DFT results

* monoclinic Li<sub>2</sub>ThTl<sub>2</sub>S<sub>4</sub> (C2/m, no. 12): DFT-PBEsol computed width of the largest electronic gap close to E<sub>F</sub> 1.837 eV, computed highest occupied to lowest unoccupied eigenvalue gap 1.837 eV
* demicheleite-(Cl) (BiSCl), neutral interstitial bismuth (Bi<sub>i</sub>), 24-atom supercell: rev-vdW-DF2 computed width of the largest electronic gap close to E<sub>F</sub> 1.000 eV, computed highest occupied to lowest unoccupied eigenvalue gap 0.000 eV; vs experimental value: undoped BiSCl (Pnma): band gap 1.89 eV (experimental value quoted from Springer Materials)
* InAl2N3 (Cc), neutral N vacancy (site 2 of 3), 36-atom cell: hybrid DFT (HSE06) computed width of the largest electronic gap close to E<sub>F</sub> 1.938 eV, computed highest occupied to lowest unoccupied eigenvalue gap 0.720 eV, total magnetization of the cell 1 μ_B, highest spin magnetic moment among all atomic sites 0.072 μ_B
* trigonal CaInVF<sub>6</sub> (P312, no. 149), neutral neon interstitial (Ne<sub>i</sub>), 27-atom supercell: DFT (r2SCAN) (remark: doubtful) computed width of the largest electronic gap close to E<sub>F</sub> 1.149 eV
* rock-salt CdS (Fm-3m): r²SCAN+rVV10 computed width of the largest electronic gap close to E<sub>F</sub> 0.738 eV, computed highest occupied to lowest unoccupied eigenvalue gap 0.738 eV; vs experimental value: CdS (P63mc): band gap 2.42 eV
* triclinic Ga<sub>3</sub>Al<sub>2</sub>PAs<sub>4</sub> (P1, no. 1), neutral arsenic monovacancy (V<sub>As</sub>) (site 1 of 4), 30-atom supercell: hybrid DFT (HSE06) (remark: doubtful: a hybrid seldom loses a moment, so this one has probably kept a false state from its start) computed width of the largest electronic gap close to E<sub>F</sub> 0.814 eV, computed highest occupied to lowest unoccupied eigenvalue gap 0.000 eV, total magnetization of the cell 0.000 μ_B, highest spin magnetic moment among all atomic sites 0.000 μ_B
* rhombohedral KNaPb<sub>2</sub>Br<sub>6</sub> (R3, no. 146), neutral lead monovacancy (V<sub>Pb</sub>) (site 2 of 2), 30-atom supercell: hybrid DFT (HSE06) computed width of the largest electronic gap close to E<sub>F</sub> 2.977 eV, computed highest occupied to lowest unoccupied eigenvalue gap 0.511 eV, total magnetization of the cell 0.000 μ_B, highest spin magnetic moment among all atomic sites 0.000 μ_B
* rocksalt GaN, substitutional aluminum impurity at the gallium site (Al<sub>Ga</sub>), 3.7% Al doping: GW (G₀W₀@r²SCAN) computed width of the largest electronic gap close to E<sub>F</sub> 1.910 eV, computed highest occupied to lowest unoccupied eigenvalue gap 1.910 eV; vs experimental value: undoped GaN (P63mc): band gap 3.42 eV (direct)
* orthorhombic SrHfO<sub>3</sub> (Pnma, no. 62): r²SCAN+D3(BJ) computed width of the largest electronic gap close to E<sub>F</sub> 4.794 eV, computed highest occupied to lowest unoccupied eigenvalue gap 4.794 eV; vs experimental value: SrHfO3 (Pnma): band gap 6.1 eV (film, spectroscopic ellipsometry)
* Al2SiTe (I-42d): hybrid DFT (HSE06) computed width of the largest electronic gap close to E<sub>F</sub> 1.607 eV, computed highest occupied to lowest unoccupied eigenvalue gap 1.607 eV
* AgCo2GaF8 (Cmmm), Pb substituting for Ag, 1 in 4: revPBE0 (remark: not the ground state) computed width of the largest electronic gap close to E<sub>F</sub> 3.948 eV, computed highest occupied to lowest unoccupied eigenvalue gap 0.157 eV, total magnetization of the cell 23 μ_B, highest spin magnetic moment among all atomic sites 2.678 μ_B
* orthorhombic ZrW<sub>2</sub>O<sub>8</sub> (Pmn2<sub>1</sub>, no. 31), substitutional lanthanum impurity at the zirconium site (La<sub>Zr</sub>), 1 of 4 replaced: hybrid DFT (HSE06) computed width of the largest electronic gap close to E<sub>F</sub> 3.890 eV, computed highest occupied to lowest unoccupied eigenvalue gap 0.255 eV, total magnetization of the cell 1 μ_B, highest spin magnetic moment among all atomic sites 0.268 μ_B; vs experimental value: undoped ZrW2O8 (P213): band gap 4.0 eV (powder)
* wurtzite-stannite MgCu<sub>2</sub>SiS<sub>4</sub>, substitutional molybdenum impurity at the magnesium site (Mo<sub>Mg</sub>), 1 of 4 replaced: hybrid DFT (HSE06) computed width of the largest electronic gap close to E<sub>F</sub> 1.391 eV, computed highest occupied to lowest unoccupied eigenvalue gap 1.391 eV, total magnetization of the cell 2 μ_B, highest spin magnetic moment among all atomic sites 1.345 μ_B; vs experimental value: undoped MgCu2SiS4 (Pmn21): band gap 3.2 eV (powder, UV/Vis/NIR diffuse reflectance)
* Li2H4O2BrI (Pmm2), N substituting for O (site 1 of 2), 1 in 8: DFT-PBEsol computed width of the largest electronic gap close to E<sub>F</sub> 3.395 eV, computed highest occupied to lowest unoccupied eigenvalue gap 0.322 eV
* triclinic In<sub>7</sub>GaSe<sub>4</sub>S<sub>4</sub> (P1, no. 1): HSE06+D3(BJ) computed width of the largest electronic gap close to E<sub>F</sub> 1.478 eV, computed highest occupied to lowest unoccupied eigenvalue gap 1.478 eV
* aluminate sodalite Cd<sub>4</sub>Al<sub>6</sub>O<sub>12</sub>S, neutral helium interstitial (He<sub>i</sub>), 46-atom supercell: hybrid DFT (HSE06) computed width of the largest electronic gap close to E<sub>F</sub> 4.386 eV, computed highest occupied to lowest unoccupied eigenvalue gap 4.386 eV
* orthorhombic CuC<sub>2</sub>N<sub>3</sub> (Cmcm, no. 63): SCAN+rVV10 computed width of the largest electronic gap close to E<sub>F</sub> 2.383 eV, computed highest occupied to lowest unoccupied eigenvalue gap 2.383 eV
* orthorhombic Y<sub>2</sub>Sc<sub>5</sub>GaN<sub>8</sub> (C222, no. 21), neutral interstitial nitrogen (N<sub>i</sub>), 32-atom supercell: WC computed width of the largest electronic gap close to E<sub>F</sub> 0.320 eV, computed highest occupied to lowest unoccupied eigenvalue gap 0.000 eV
* tetragonal MgC<sub>2</sub> (P4<sub>2</sub>/mnm, no. 136), substitutional cobalt impurity at the magnesium site (Co<sub>Mg</sub>), 1 of 16 replaced: DFT-PBEsol computed width of the largest electronic gap close to E<sub>F</sub> 1.017 eV, computed highest occupied to lowest unoccupied eigenvalue gap 1.017 eV
* tetragonal Cu<sub>2</sub>ZnGeTe<sub>4</sub> (I-42m, no. 121): r²SCAN0 (remark: doubtful) computed width of the largest electronic gap close to E<sub>F</sub> 1.327 eV
* cubic CaPbF<sub>6</sub> (Fm-3m, no. 225): r²SCAN+rVV10 computed width of the largest electronic gap close to E<sub>F</sub> 4.553 eV, computed highest occupied to lowest unoccupied eigenvalue gap 4.553 eV
* delafossite LaCuO<sub>2</sub>, substitutional aluminum impurity at the copper site (Al<sub>Cu</sub>), 1 of 8 replaced: B3LYP computed width of the largest electronic gap close to E<sub>F</sub> 2.650 eV, computed highest occupied to lowest unoccupied eigenvalue gap 2.650 eV
* triclinic Cd<sub>3</sub>ZnS<sub>3</sub>Te (P1, no. 1), substitutional indium impurity at the cadmium site (In<sub>Cd</sub>) (site 2 of 6), 1 of 12 replaced: r²SCAN+rVV10 computed width of the largest electronic gap close to E<sub>F</sub> 0.972 eV, computed highest occupied to lowest unoccupied eigenvalue gap 0.000 eV
* As2Se3 (C2/m): hybrid DFT (HSE06) computed width of the largest electronic gap close to E<sub>F</sub> 1.136 eV, computed highest occupied to lowest unoccupied eigenvalue gap 1.136 eV; vs experimental value: As2Se3 (amorphous): optical gap 1.76 eV (298 K, Tauc gap)
* tetragonal Cs<sub>4</sub>In<sub>2</sub>SeCl<sub>9</sub> (I4/mmm, no. 139), intermediate pair configuration: SCAN0 computed width of the largest electronic gap close to E<sub>F</sub> 2.095 eV, computed highest occupied to lowest unoccupied eigenvalue gap 2.032 eV, total magnetization of the cell 2 μ_B, highest spin magnetic moment among all atomic sites 0.544 μ_B
* trigonal HfZr<sub>3</sub>S<sub>7</sub>Se (P3m1, no. 156), substitutional scandium impurity at the zirconium site (Sc<sub>Zr</sub>) (site 1 of 3), 1 of 9 replaced: HSE06+D3(BJ) (remark: doubtful) computed width of the largest electronic gap close to E<sub>F</sub> 1.055 eV
* trigonal KInBr<sub>3</sub> (P-3, no. 147), substitutional silicon impurity at the indium site (Si<sub>In</sub>) (site 2 of 2), 1 of 8 replaced: hybrid DFT (HSE06) computed width of the largest electronic gap close to E<sub>F</sub> 2.025 eV, computed highest occupied to lowest unoccupied eigenvalue gap 0.741 eV, total magnetization of the cell 1 μ_B, highest spin magnetic moment among all atomic sites 0.256 μ_B
* In4P3As (P3m1), Ge substituting for In (site 4 of 8), 1 in 24: hybrid DFT (HSE06) computed width of the largest electronic gap close to E<sub>F</sub> 0.447 eV, computed highest occupied to lowest unoccupied eigenvalue gap 0.000 eV
* monoclinic BiSb<sub>3</sub>Se<sub>6</sub> (Cm, no. 8), substitutional silicon impurity at the antimony site (Si<sub>Sb</sub>) (site 3 of 3), 1 of 9 replaced: hybrid DFT (HSE06) computed width of the largest electronic gap close to E<sub>F</sub> 0.344 eV, computed highest occupied to lowest unoccupied eigenvalue gap 0.344 eV, total magnetization of the cell 0.998 μ_B, highest spin magnetic moment among all atomic sites 0.216 μ_B
* monoclinic CdAt<sub>3</sub> (C2, no. 5): DFT (r2SCAN) computed width of the largest electronic gap close to E<sub>F</sub> 1.754 eV, computed highest occupied to lowest unoccupied eigenvalue gap 1.754 eV
* tetragonal HfO<sub>2</sub>, substitutional iridium impurity at the hafnium site (Ir<sub>Hf</sub>), 1 of 8 replaced: B3LYP computed width of the largest electronic gap close to E<sub>F</sub> 2.495 eV, computed highest occupied to lowest unoccupied eigenvalue gap 2.495 eV, total magnetization of the cell 1 μ_B, highest spin magnetic moment among all atomic sites 0.586 μ_B; vs experimental value: undoped HfO2 (phase not stated): band gap 5.8 eV (approximate value)
* orthorhombic TiSi<sub>3</sub>C<sub>4</sub> (Amm2, no. 38), neutral silicon monovacancy (V<sub>Si</sub>) (site 1 of 2), 64-atom supercell: RS-DDH computed width of the largest electronic gap close to E<sub>F</sub> 0.733 eV, computed highest occupied to lowest unoccupied eigenvalue gap 0.708 eV, total magnetization of the cell 0.000 μ_B, highest spin magnetic moment among all atomic sites 0.235 μ_B